Compound	Space group	Method	Result	experiment
TiPd12Al3	P4/mmm	r²SCAN	mean imaginary dielectric constant ε₂ due to interband transitions at wavelengths of 800 to 2500 nm 38	-
Pb2(CO3)F2	Pbcn	r²SCAN	E above hull 0.0 meV/atom; cohesion energy 4.84 eV/atom; ρ 7.40 g/cm^3; E_form (SOC) -1.808 eV/atom	-
CaSc3Ga4	P4/mmm	r²SCAN	E_f -0.6 eV/atom	-
KSr(CO3)F	P-6m2	r2SCAN + SOC	magnitude of the valence-band spin splitting 0.00 meV; spin splitting of the conduction band 0.00 meV	-
BiVS2	P-1	HSE	calculated E_g 0.0 eV	-
BeTe	F-43m	HSE	calculated E_g 2.7 eV	band gap 2.7 eV (zincblende)
PtSi4P4	P1	HSE	calculated E_g 0.3 eV	-
La2CuZn3Al4	P-4m2	r²SCAN	width of the energy range where the principal components of Re ε differ in sign 0.00 eV; mean imaginary dielectric constant ε₂ due to interband transitions at wavelengths of 800 to 2500 nm 26	-
BaMg11Zn	C2/m	r²SCAN	width of the energy range where the principal components of Re ε differ in sign 0.00 eV; mean imaginary dielectric constant ε₂ due to interband transitions at wavelengths of 800 to 2500 nm 65	-
BaInSe2	P21/c	r2SCAN+rVV10	Ba 5p orbital occupancy per atom 6.0; Ba 5p-band center vs. E_F (occupied states) -13.76 eV; In 5s orbital occupancy per atom 1.4; In 5s-band center vs. E_F (occupied states) -4.78 eV; In 5p orbital occupancy per atom 1.5; Se 4p orbital occupancy per atom 4.9	-
ZnSn	P63/mmc	r²SCAN	Zn 3d orbital occupancy per atom 9.9; Zn 3d-band center vs. E_F (occupied states) -7.92 eV; Sn 5s orbital occupancy per atom 1.8; Sn 5s-band center vs. E_F (occupied states) -7.11 eV; Sn 5p orbital occupancy per atom 3.0; Sn 5p-band center vs. E_F (occupied states) -3.13 eV	-
Ba2Pd4GeBi3	P-4m2	r2SCAN+rVV10	perceptual lightness L* 73; redness (a*) 12; b* coordinate in CIELAB colour space 20; CIE 1976 a,b chroma 23	-